ordered Mg0.75Zn0.25O in No. 25, (001) in-plane biaxial strain of -1.5% | HSE | calculated smallest direct gap 4.663 eV
B-ditantalum pentoxide, P = 3 GPa | HISS | calculated smallest direct gap 5.827 eV; vs lab value: Ta2O5 (Amm2) at ambient pressure: band gap 4.0 eV (powder, diffuse reflectance)
Mg3CdZn2O6 in No. 156 | rSCAN | calculated smallest direct gap 0.924 eV
MgSe (magnesium selenide) in No. 136, +3.38% [001]/[110] shear strain | TASK | calculated smallest direct gap 5.150 eV; vs lab value: unstrained MgSe (zincblende, F-43m): band gap 4.0 eV